First-principles data

| formula | space group | functional | volume [Å3/atom] | expt. |
|---|---|---|---|---|
| orthorhombic CuNaK$_{2}$Cl$_{5}$ | Cmc2$_{1}$ | r2SCAN+U+rVV10 | 24.5 | - |
| hexagonal Al$_{3}$AuCuNiZr$_{3}$ | P-6 | DFT-r2SCAN | 17.0 | - |
| tetragonal In$_{2}$Ni$_{2}$Y | P4/nmm | DFT-r2SCAN | 19.3 | - |
| rhombohedral Bi$_{6}$PbTe$_{10}$ | R-3m | r2SCAN+rVV10 | 34.9 | volume = 33.75 Å³/atom (diffraction) |
| monoclinic CrBaF$_{6}$ | C2/m | r2SCAN+U | 13.9 | CrBaF6 (R-3m): volume = 13.83 Å³/atom (diffraction) |
| Sr2Pd4Ga3Sb | P-4m2 | DFT-r2SCAN | 20.8 | - |
| NiZr4(PO4)6 | Pc | r2SCAN+U | 14.2 | - |
| triclinic TaMnCa$_{2}$O$_{6}$ | P-1 | r2SCAN+U | 11.8 | - |
| trigonal IrRuZnBa$_{3}$O$_{9}$ | P-3m1 | DFT-r2SCAN | 13.7 | - |
| orthorhombic LaLi$_{2}$SbSe$_{4}$ | Imma | r2SCAN+rVV10 | 24.4 | - |
| hexagonal InCuHf$_{4}$C$_{2}$ | P-6m2 | DFT-r2SCAN | 16.5 | - |
| rhombohedral Co$_{15}$Fe$_{2}$La$_{2}$ | R-3m | DFT-r2SCAN | 13.3 | - |
| orthorhombic Cu$_{3}$La | Pnma | DFT-r2SCAN | 17.5 | - |
| orthorhombic RuSrO$_{3}$ | Cmcm | DFT-r2SCAN | 12.2 | RuSrO3 (Pnma): volume = 12.08 Å³/atom (diffraction) |
| tetragonal BiFeAs$_{2}$O$_{8}$ | I-4m2 | r2SCAN+U | 12.7 | - |
| orthorhombic MnV$_{12}$Ge$_{3}$ | Pmmm | DFT-r2SCAN | 13.2 | - |